Ti₅Sb₃Se (#193) was studied in r²SCAN, where its enthalpy of formation equals -0.66 eV per atom.

Within r²SCAN+rVV10, sodium cuprate(III) (#63) is found to have a crystallographic density D_x of 3.92 g/cm³, a decomposition energy (negative if stable) of 21 meV per atom and an E_coh of 3.91 eV per atom.

Within r²SCAN+rVV10, RbLuO₂ (#166) is found to have a volume per atom of 16.1 Å³/atom. Measurements on it find a volume of 15.98 Å³/atom (diffraction).

Within r²SCAN+U, Co₃PdF₁₂ (#2) is found to have a highest magnetic moment on any atom of 3.11 μB, a spontaneous magnetization of 0.18 T and an energetic preference for ferromagnetism over the lowest-lying alternative ordering of -69 meV per magnetic atom.

Within HSE06, tetragonal AISe is found to have an enthalpy of formation of -0.55 eV per atom. As measured, it has a formation enthalpy of -241.8 kJ/mol, or -0.6265 eV/atom.

Within r²SCAN+U, Rb₂CrO₃ (#63) is found to have a volume per atom of 19.9 Å³/atom.

Within HSEsol, Ba2ZrSnO6 (Fm-3m) is found to have a net magnetic moment μ of 0.00 μB/atom.

Within r²SCAN, SrCa(BH₄)₃F (#20) is found to have a crystallographic density D_x of 1.75 g/cm³ and an E_coh of 3.54 eV per atom.

Within r²SCAN+U fit to orders, Li₄Fe₅MoO₁₀ (#2) (transition: Curie) is found to have a mean-field estimate of the Curie point from J_ij fitted to spin-configuration energies of 307 K and a Weiss constant from a fit to ordered spin states of -6 K.

Within r²SCAN+rVV10, PtRh₂Te₄ (#166) is found to have an enthalpy of formation of -0.29 eV per atom.

CuAl₃TaN₅ (#160) was studied in HSE06, where its theoretical energy band gap equals 1.53 eV.

Cu₂TcCl₆ (#148) was studied in HSE06, where its theoretical energy band gap equals 1.87 eV.

Within r²SCAN, Ca₂(OH)₄·3H₂O (#5) is found to have a crystallographic density D_x of 1.92 g/cm³, a decomposition energy (negative if stable) of 15 meV per atom and an E_coh of 4.04 eV per atom.

Sr₂SiS₄ (#62) was studied in r²SCANh, where its volume per atom equals 28.1 Å³/atom.

Within r²SCAN+D4, ThTeI₂ (#62) is found to have a crystallographic density D_x of 6.08 g/cm³ and a decomposition energy (negative if stable) of 124 meV per atom.

Ti₂Ge₃O₁₀ (#113) was studied in r²SCAN, where its theoretical direct band gap equals 2.22 eV.

Cs2BiCuCl6 (P4mm) was studied in HSEsol, where its theoretical direct band gap equals 1.15 eV and its crystallographic density D_x equals 4.33 g/cm³.

Na₂AgFe₃O₆ (#166) was studied in r²SCAN+U, where its enthalpy of formation equals -1.59 eV per atom.

Within r²SCAN+rVV10, Mn₅Fe₂S₈ (#111) is found to have a highest magnetic moment on any atom of 4.14 μB, a spontaneous magnetization of 0.56 T and an energetic preference for ferromagnetism over the lowest-lying alternative ordering of -320.9 meV per magnetic atom.

ScTaBe₂B₂ (#194) was studied in r²SCAN, where its net magnetic moment μ equals 0.00 μB/atom.

Within r²SCAN, Sr₂CoO₃F (#20) is found to have a highest magnetic moment on any atom of 2.64 μB, a spontaneous magnetization of 0.00 T and an energetic preference for ferromagnetism over the lowest-lying alternative ordering of -118 meV per magnetic atom. When Sr2CoO3F (alloy, I4/mmm) is measured, the ordered moment is 3.18 μB (for Co, 3 K, neutron powder diffraction).

Within r²SCAN, CsLaCo2O6 (Fm-3m) is found to have a net magnetic moment μ of 0.64 μB/atom.

MnAs2 (Pa-3) was studied in r²SCAN, where its stabilisation of the most favourable collinear or non-collinear magnetic structure with respect to FM equals 0.0 meV per magnetic atom.

Within r²SCAN, Ni₂PtGe (#140) is found to have a shear modulus μ of 71 GPa and a modulus of elasticity of 192 GPa.

Lu₃Cu₃Sb₄ (#220) was studied in r²SCAN+rVV10, where its crystallographic density D_x equals 9.62 g/cm³, its decomposition energy (negative if stable) equals 3 meV per atom and its E_coh equals 4.46 eV per atom.

Within r²SCAN, Mg2PtSe4 (Imma) (no spin) is found to have a volume per atom of 23.2 Å³/atom.

Pt₃Ga (#194) was studied in r²SCAN, where its enthalpy of formation equals -0.37 eV per atom. Experimentally, Pt3Ga (Pm-3m) has a formation enthalpy of -165 kJ/mol (powder, direct synthesis calorimetry at 1373 K).

KTeO₃ (#146) was studied in r²SCAN+rVV10, where its net magnetic moment μ equals 0.00 μB/atom.

Ba₂O(O₂) (#123) was studied in evGW0 from r²SCAN, where its minimum direct band gap (evGW0) equals 3.52 eV.

Hf3Cd (R3m) was studied in r²SCAN, where its shear modulus μ equals 57 GPa and its modulus of elasticity equals 144 GPa.

Within r²SCAN, Ta₄Co₄Si₇ (#139) is found to have a net magnetic moment μ of 0.00 μB/atom.

LiSrCl3 (P63/m) was studied in r²SCAN+rVV10, where its volume per atom equals 22.4 Å³/atom.